formula, space group, system, functional, remark, result, measured
uraninite (urania), -, "neutral V_U, supercell of 24 atoms, under oxygen-rich conditions", SevenNet-0 (machine-learned potential), -, ΔE_f -5.44 eV, -
Na₂Nb₂Se₃S (112̄0), P3m1, thickness t = 5.2 Å, HSE06 hybrid DFT, -, theoretical bandgap 0.72 eV, -
V₁₁Mo, Immm, "neutral v_V (site 4 of 5), supercell of 24 atoms, under molybdenum-rich conditions", r²SCAN-L, doubtful: it includes the strain energy of another functional's geometry, ΔE_f 2.81 eV, -
InVCGe, R3m, "sheet, 1 layer", rev-vdW-DF2, -, cleavage energy 0.51 J/m2, -
Mn2AuC, R-3m, -, DFT (PBEsol), -, electronic DOS in a window of about ±0.2 eV centered on the Fermi energy 0.678 states/eV per atom; Fermi-surface average of v_F 2.953 10⁵ m/s; spin polarization P close to the Fermi level -10.74 %; max. atomic spin moment m_s 2.222 μ_B, -
PtAu₃ (112̄0), P6̄m2, thickness t = 8.4 Å, SCAN+rVV10, doubtful, electronic DOS in a window of about ±0.2 eV centered on the Fermi energy 0.393 states/eV per atom, -
strontium zinc oxide, R3̄m, "P_O, substituted fraction x = 1/14", HSE06 hybrid DFT, -, theoretical largest gap near E_F 1.391 eV; theoretical E_gap (HOMO-LUMO) 1.018 eV; total magnetization of the cell 1 μ_B; max. atomic spin moment m_s 0.345 μ_B, "SrZnO2 (Pnma): band gap = 3.95 eV (nanostructure, optical absorption edge)"
MgCd₂STe₂, Cm, -, HSE06 hybrid DFT, -, theoretical largest gap near E_F 1.692 eV; theoretical E_gap (HOMO-LUMO) 1.692 eV, -
InAl₅Sb₆, Cm, "Ge_Sb (site 6 of 6), substituted fraction x = 1/18", MGGAC, -, theoretical largest gap near E_F 1.657 eV; theoretical E_gap (HOMO-LUMO) 0.000 eV, -
Ta5Nb4Pt, -, "(110) film, about 9 Å thick ({110} on the underlying cubic axes), with V for the outermost Nb", HSE06 hybrid DFT, -, theoretical bandgap 0.00 eV, -
Sc₄As₂SeS, P2/m, -, HSE06 hybrid DFT, -, electronic DOS in a window of about ±0.4 eV centered on the Fermi energy 0.314 states/eV per atom, -
ZrPd₂Sb, P6₃/mmc, "neutral Sb_Pd, periodic cell with 32 atoms", HSE06 hybrid DFT, -, electronic DOS in a window of about ±0.4 eV centered on the Fermi energy 0.319 states/eV per atom, -
titanium diselenide, R3̄m, "free-standing 2D crystal, 1-layer-thick film", HISS+SOC, -, ionization potential (IP) 5.38 eV, -
chromium diboride, P6₃/mmc, "neutral Bᵢ, supercell of 48 atoms, under chromium-rich conditions", r2SCAN meta-GGA, -, ΔE_f 2.17 eV, -
Ba4Mg4SiGe3, Pm, -, MACE-MPA-0 (machine-learned potential), -, volume 28.8 Å³/atom, -
RhSn₂, Fm3̄m, "Al_Sn, substituted fraction x = 1/16", DFT (PBEsol), -, electronic DOS in a window of about ±0.4 eV centered on the Fermi energy 0.413 states/eV per atom, -
Mo3Ni, Pm-3n, "Pb substituting for Mo, 1 in 24", DFT (PBEsol), -, electronic DOS in a window of about ±0.4 eV centered on the Fermi energy 1.019 states/eV per atom, -
SrCuSb (112̄0), P6₃/mmc, thickness t = 4.5 Å, PET-OMat-S (machine-learned potential), -, specific surface energy 0.66 J/m2, -
Hf₅Ti₂C₇, C2/m, -, r²SCAN+D3(BJ)-ATM+SOC, -, electronic DOS in a window of about ±0.4 eV centered on the Fermi energy 0.130 states/eV per atom, -
Ba2AgSbO6, I4/m, -, DD-r²SCANH, -, theoretical bandgap 1.92 eV, -
SrLa₃Au₄, P4/mmm, "neutral V_La (site 1 of 3), periodic cell with 32 atoms", HSE06 hybrid DFT, -, electronic DOS in a window of about ±0.4 eV centered on the Fermi energy 0.654 states/eV per atom, -
CoPd₂ (1 0 0), C2/m, thickness t = 19.4 Å, r2SCAN meta-GGA, -, average nearest-neighbor distance 2.522 Å; film thickness (nucleus to nucleus) 18.86 Å; separation of the closest pair of atoms 2.434 Å, -
InGeI₃, Cmcm, "neutral V_I (site 2 of 2), periodic cell with 30 atoms", AM05, "doubtful: the moment doesn't fit the electron count, so bands are partly filled on this k-mesh", total magnetization of the cell 0.500 μ_B; max. atomic spin moment m_s 0.032 μ_B, -
Cs₂TaClBr₅, I4mm, "Nb_Ta, substituted fraction x = 1/4", HSE06 hybrid DFT, -, electronic DOS in a window of about ±0.4 eV centered on the Fermi energy 0.414 states/eV per atom, -
Pd2ZnIn, P4/mmm, "neutral Zn vacancy, 32-atom cell, from the pure elements", PET-OMAD-S (machine-learned potential), -, ΔE_f 1.62 eV, -
BaYF₅, Immm, -, HSE06 hybrid DFT, -, volume 21.7 Å³/atom, -
Cr₃Rh₄, C2/m, "Mn_Cr (next to 5 Cr and 7 Rh), 16.7% Mn doping", DFT (PBEsol), doubtful, a 8.319 Å; unit-cell parameter b 3.671 Å; unit cell dimension c 5.858 Å; average nearest-neighbor distance at the 12-coordinate dopant site 2.599 Å; volume change per atom 0.133 %, -
VCoNi2Si5, Imm2, "(100) surface, 7.6 Å film", r2SCAN meta-GGA, -, WF 4.75 eV, -
Ni₅Ge₃, P6₃/mcm, "Al_Ge, substituted fraction x = 1/12", HSE06 hybrid DFT, -, substitutional energy -0.62 eV, -
InAuZrTe₃ (0 1 0), P2₁/m, thickness t = 6.1 Å, HSE06 hybrid DFT, -, theoretical bandgap 0.00 eV, -
HfZrSnN, P6̄m2, -, r²SCAN+SOC, -, electronic DOS in a window of about ±0.4 eV centered on the Fermi energy 0.421 states/eV per atom, -
BaPdAg₂Ga₄, R3̄m, -, HSE06 hybrid DFT, -, electronic DOS in a window of about ±0.4 eV centered on the Fermi energy 0.345 states/eV per atom, -